Simulation summary

Task: estimate the CHGNet 0.3.0 (machine-learned potential) result for gallium phosphide (GaP) in R-3m (-0.8% biaxial strain in the (10-10) plane).
Answer: volume 21 Å³/atom
Measurements on unstrained GaP (F-43m) find a volume of 20.24 Å³/atom (diffraction).

Q: What does RPBE give for magnesium germanium nitride (MgGeN2) in P21/c (+2% biaxial strain in the (010) plane, other dimensions held)?
A: The calculated minimum direct band gap is 1.895 eV.
As measured, MgGeN2 (Pna21) has a band gap of 4.28 eV (film, optical transmittance).

Q: What does PBEsol give for tetragonal zircon bismuth vanadate (at 6 GPa)?
A: The volume change is -4.362 %.

Task: estimate the GLLB-SC result for SrKCO3F in P-6m2 (remark: doubtful).
Answer: hole effective mass (harmonic mean over directions) 2.805 m_0

Q: What does optB88-vdW give for WZr2HfF12 in R-3m?
A: The calculated energy band gap is 0.0 eV.

Q: What does r2SCAN+rVV10 give for AgK5Se3 in P-62m?
A: The electron effective mass is 0.29 m_0.

Q: What does HSE06@PBE give for Cd2SrAs2 in P-3m1?
A: The calculated energy band gap is 0.9 eV.

Task: estimate the PBE result for NbZrHfN3 in P3m1.
Answer: elastic modulus C33 425.7 GPa and elastic modulus C44 195.0 GPa

Q: What does PW91 give for CdZn3S4 in P3m1 (+2% biaxial strain in the (0001) plane, other dimensions held)?
A: The electron effective mass is 0.15 m_0.

Task: estimate the PBEsol result for Ti2PbSiO8 in P3m1 (at 4 GPa).
Answer: a-axis lattice constant 5.796 Å, lattice constant c 9.593 Å, mass density 2.731 g cm⁻³, average nearest-neighbor distance 1.719 Å, shortest Si–neighbor distance in the first coordination shell 1.596 Å and d_max from Si to its first coordination shell 1.614 Å

Q: What does PET-MAD-S 1.6 (machine-learned potential) give for LaLi4Ba in F-43m?
A: The Voigt–Reuss–Hill shear modulus is 4.99 GPa, the VRH Young's modulus is 13.38 GPa, the elastic modulus C11 is 20.67 GPa, the elastic modulus C12 is 10.74 GPa and the elastic modulus C44 is 5.00 GPa.

Q: What does PET-OMat-S (machine-learned potential) give for yttrium metaborate (YB3O6) in Ibam (+2.4% biaxial strain in the (100) plane)?
A: The strain energy per atom is 12.41 meV/atom and the direction-averaged in-plane stress σ_ip (positive for tension) is 7.825 GPa.

Q: What does r2SCAN give for ordered ZrSe0.75S0.25 in Pm-3m?
A: The lowest Γ-point phonon frequency excluding acoustic modes (imaginary reported as negative) is -157.3 cm-1.

Task: estimate the PBE result for ZnFeNiO4 in Imma.
Answer: E_form -1.2 eV per atom

Task: estimate the r2SCAN result for Ta3S4 in C2/m (-1% uniaxial strain along [100]).
Answer: calculated energy band gap 0.0 eV

Task: estimate the GLLB-SC result for Zn2MgSe3 in Imm2 (+3% uniaxial strain along [001]).
Answer: electron effective mass 0.16 m_0

Task: estimate the r2SCAN+D3(BJ) result for strontium titanate (SrTiO3) in P63/mmc (+1.2% biaxial strain in the (0001) plane).
Answer: calculated energy band gap 2.2 eV
In the lab, unstrained SrTiO3 (cubic perovskite, Pm-3m) shows a band gap of 3.25 eV.

Q: What does PBEsol give for cubic zirconia in Fm-3m?
A: The volume is 11 Å³/atom.
In experiments on ZrO2 (Fm-3m), the volume is 10.99 Å³/atom (diffraction).

Task: estimate the PBEsol result for VTiHf2N4 in Cmmm (-1% biaxial strain in the (001) plane).
Answer: a-axis lattice constant 6.090 Å, lattice constant b 8.608 Å, lattice constant c 3.107 Å, mass density 10.44 g cm⁻³, average nearest-neighbor distance 2.150 Å and shortest Hf–neighbor distance in the first coordination shell 2.152 Å

Q: What does PBE give for dolomite-type MgB2SnO6?
A: The electron effective mass is 0.68 m_0.

Task: estimate the r2SCAN result for V2N in P-3m1.
Answer: lowest Γ-point phonon frequency excluding acoustic modes (imaginary reported as negative) 214.4 cm-1

Task: estimate the r2SCAN result for Ti2AgNaRb2O6 in C2.
Answer: volume 15 Å³/atom

Q: What does PBE give for LaYSiGeO7 in P1 (+2.4% biaxial strain in the (010) plane)?
A: The electron effective mass is 0.50 m_0.

Q: What does PBEsol give for ScPt3 in Pm-3m (on the lattice of ScGa3)?
A: The elastic modulus C44 is 94.98 GPa, the Poisson's ratio from the Hill-averaged bulk and shear moduli is 0.280, the v_L (polycrystal) is 4.074 km/s, the transverse sound velocity v_t of the polycrystalline aggregate is 2.253 km/s and the elastic Debye temperature θ_D is 293.0 K.